Computed values

PET-OMAD-S+D3(BJ) (machine-learned potential) gives Mg2In2Se3Te2 (P-3m1) a mean atomic volume of 26 A^3/atom.
r2SCAN+rVV10 gives In5PSb4 (I-4) a mean atomic volume of 33 A^3/atom.
r2SCAN meta-GGA predicts that FeRh2In (P4/mmm) (uniaxially strained by -3% along [100]) has a mean atomic volume of 15 A^3/atom.
PET-OMat-S (machine-learned potential) gives BaLaCu2Ge2 (P-3m1) a mean atomic volume of 24 A^3/atom.
GGA-PBEsol predicts that InSbTe2 (Cm) has a mean atomic volume of 32 A^3/atom.
rev-vdW-DF2 gives Y2RhSi (Amm2) a mean atomic volume of 22 A^3/atom.
r2SCAN meta-GGA gives ScHf2B6 (P6/mmm) a mean atomic volume of 10 A^3/atom.
HSE06 hybrid DFT predicts that SnSi6C (P3m1) has a mean atomic volume of 19 A^3/atom.
GGA-PBEsol predicts that Al5PSb4 (R3m) (under an applied pressure of 3 GPa) has a mean atomic volume of 26 A^3/atom.
HSE06 hybrid DFT gives BaIn2 (Imma) (+0.75% (001) biaxial strain) a mean atomic volume of 33 A^3/atom.
GGA-PBEsol predicts that MnP-type nickel germanide (uniaxially strained by -1% along [001]) has a mean atomic volume of 13 A^3/atom. Experimentally, unstrained NiGe (Pnma) has a volume of 13.40 Å³/atom (diffraction).
MACE-MPA-0 (machine-learned potential) gives HfPt2Cu (P4/mmm) a mean atomic volume of 16 A^3/atom.
r2SCAN meta-GGA gives ScVB4 (Immm) a mean atomic volume of 9 A^3/atom.
HSE06 hybrid DFT predicts that Ta2GaB (P63/mmc) has a mean atomic volume of 15 A^3/atom.
GGA-PBEsol gives Ti2Zr2N (P4/mmm) a mean atomic volume of 16 A^3/atom.
DFT-LDA predicts that tantalum nitride (P-62m) has a mean atomic volume of 11 A^3/atom. In experiments on it, the volume is 11.34 Å³/atom (diffraction).